Computed values

Calculations on distorted 1T-NbTe<sub>2</sub> (at 3 GPa) with DFT-LDA yield a computed E<sub>g</sub> of 0.00 eV. As measured, NbTe2 (C2/m) at ambient pressure has a band gap of 0 eV (a metal, no gap). Calculations on LiMnO<sub>5</sub>V (Pmn2<sub>1</sub>, #31) with PBE+U yield a largest atomic spin magnetic moment of 3.000 Bohr magnetons. Calculations on CoFeLa<sub>2</sub>Si<sub>2</sub> (P-4m2, #115) (-2.25% biaxial strain in the (001) plane) with PET-OMat-S (machine-learned potential) yield a strain-induced change in total energy of 8.416 meV/atom and an average in-plane stress (tensile positive) of -2.620 GPa. Calculations on HfO<sub>8</sub>Si<sub>2</sub>Sn (Pmmm, #47) with HSE06 hybrid DFT yield a computed E<sub>g</sub> (direct) of 3.481 eV.